Computed values

[SCAN] hexagonal WMoSe₂S₂ (P-6m2), 2 + 2 superlattice: computed band gap = 0.62 eV; vs measured: WMoSe2S2 (alloy, P63/mmc): optical gap 1.74 eV (nanostructure, UV-Vis absorbance)
[HSE06 hybrid DFT] Si-I: computed band gap = 1.21 eV; vs measured: band gap 1.1 eV (diamond structure, 0 K)
[PBE+D3(BJ)] monoclinic CdMg₃Se₄ (Cm): computed band gap = 1.98 eV
[optB88-vdW] hexagonal HfZrN₂ (P-6m2): computed band gap = 0.00 eV
[rev-vdW-DF2] MoVTeSSe2 (P3m1), 1 + 1 superlattice: computed band gap = 0.00 eV
[r2SCAN+rVV10] IrO2, sheet, two layers, parallel, O over O: computed band gap = 0.00 eV
[DFT-LDA] monoclinic Si₄C₂SnGe (Pm), 2 + 2 superlattice: computed band gap = 0.20 eV
[GW (G0W0 from PBEsol)] tetragonal GeO₂ (I4₁/amd): computed band gap = 4.59 eV; vs measured: GeO2 (rutile, P42/mnm): band gap 4.68 eV (10 K, optical absorption)
[PBE+D3(BJ)] rock-salt MgS (Fm-3m): computed band gap = 2.80 eV
[WC] tetragonal In₃GaAl₂Sb₆ (P-4m2): computed band gap = 0.17 eV
[r2SCAN meta-GGA] trigonal Mg₃S₂Se (P-3m1): computed band gap = 2.60 eV
[DFT (PBEsol)] orthorhombic BaSrTi₂O₆ (Pmma), 2 + 2 superlattice: computed band gap = 1.79 eV; vs measured: BaSrTi2O6 (alloy, Pm-3m): band gap 3.46 eV (film, optical absorption edge)
[revTPSS] BP, sheet: computed band gap = 0.99 eV
[DFT (PBE)] trigonal PdPtTe₂Se₂ (P3m1), 1 + 1 superlattice: computed band gap = 0.00 eV
[GW (G0W0 from PBE)] trigonal ZrSnSSe₃ (P3m1), 1 + 1 superlattice: computed band gap = 1.00 eV
[PBE+D3(BJ)] PtSe₂, isolated sheet: computed band gap = 1.32 eV
[SCAN] bcc Ta: computed band gap = 0.00 eV; vs measured: band gap 0 eV (a metal, no gap)
[r2SCAN+rVV10] InSe, isolated sheet, two layers, parallel, Se over a hollow: computed band gap = 1.48 eV
[HSE06@PBE] tetragonal PbZrO₃ (P4mm): computed band gap = 3.16 eV
[r2SCAN meta-GGA] tetragonal Zr₂GeSiO₈ (I-4): computed band gap = 4.66 eV
[HSE06 hybrid DFT] In₂SeS, isolated sheet, two layers, turned 180°, Se over In: computed band gap = 2.03 eV
[DFT (PBE)] Ga2PAs (Cm): computed band gap = 0.98 eV; vs measured: Ga2PAs (alloy, F-43m): band gap 2.0 eV (300 K)
[RPBE+D3] InGaSSe, isolated sheet, two layers, parallel, Se over In: computed band gap = 1.27 eV
[DFT-LDA] tetragonal CsRbSn₂Br₆ (P4/mmm), 2 + 2 superlattice: computed band gap = 0.27 eV